DFT results

GGA-PBEsol predicts that Fe_{Ta} in Ba2LaTaO6 (R-3, no. 148) (1/4 substitution) has a total spin moment ms of the cell of 3 Bohr magnetons and a largest local spin magnetic moment μ_spin of 2.343 Bohr magnetons.
GGA-PBEsol predicts that TiPt8 (I4/mmm, no. 139) has an average volume per atom of 15 A^3/atom. Measurements on TiPt8 (I4/mmm) find a volume of 14.96 Å³/atom (diffraction).
r²SCAN predicts that BaMgPdAl (R3m, no. 160) has a mean density of states in a window of roughly ±0.4 eV centred on EF of 0.676 states/eV per atom.
WC gives the (010) surface of TiTaW2 (Imm2) (6.8 Å film) (remark: doubtful: it includes the strain energy of another functional's geometry) a specific surface energy of 2.9 J/m².
GGA-PBEsol predicts that Li3Al2GaO6 (C2/m, no. 12) has a mh* (harmonic average over directions) of 1.321 m_e, a Voigt–Reuss–Hill shear modulus of 97.57 GPa, an E_Hill of 238.6 GPa, a highest Γ-point phonon frequency of the simulation cell of 659.6 cm-1, an enthalpy of mixing ΔH_mix from the R-3m end members LiAlO2 and LiGaO2 of 7.549 meV per atom and a Poisson's ratio (Voigt–Reuss–Hill average) of 0.223.
HSE gives a (010)-oriented surface of BiTaO4 (Cm, no. 8) (3.9 Å thick) an ionization energy of 7.5 eV.
HISS predicts that V_{F}^{0} (site 2 of 3) in AgCu4F8 (C2/m, no. 12) (supercell size: 26 atoms) has a total spin moment ms of the cell of 5 Bohr magnetons and a largest local spin magnetic moment μ_spin of 0.843 Bohr magnetons.
SCAN+rVV10 gives a (110)-oriented surface of TiMo3 (Fm-3m, no. 225) (4.4 Å thick) an E_vac − EF of 4.6 eV.
HSE03 predicts that a sheet of AsSe2 (C2) (2 layers) (remark: doubtful) has an E_vac − E_CBM of 3.5 eV.
DFT-LDA gives the (010) surface of Tl2Cu2ZrS4 (C2/m) (7.4 Å film) a calculated direct band gap of 1.394 eV.
optB86b-vdW gives Ag_{i}^{0} in SrAgCuGe2 (I-4m2, no. 119) (supercell size: 25 atoms) a mean density of states in a window of roughly ±0.4 eV centred on EF of 0.309 states/eV per atom.
HSE predicts that B_{C} in AcCN2F (P2_1/m, no. 11) (1/6 substitution) has a cell parameter a of 5.513 Å, a b-axis lattice constant of 4.127 Å, a length of lattice vector c of 6.694 Å, an average nearest-neighbor distance at the 2-coordinate dopant site of 1.326 Å and a relative change in mean atomic volume of 0.540 %.
GGA-PBEsol gives a (010)-oriented surface of Sr2Bi2O2S3 (C2/m, no. 12) (4.0 Å thick) an E_vac − E_CBM of 2.7 eV.
GGA-PBEsol gives Hf4AlC2Sb (P-6m2) a mean density of states in a window of roughly ±0.4 eV centred on EF of 0.372 states/eV per atom.
HSE predicts that V_{Ca}^{0} in Ca4InSb (P4/mmm, no. 123) (supercell size: 24 atoms) has a mean density of states in a window of roughly ±0.4 eV centred on EF of 0.365 states/eV per atom.
r²SCAN predicts that a (100)-oriented surface of BaVNiAs2 (I-4m2, no. 119) (4.0 Å thick) has an E_vac − E_CBM of 3.9 eV.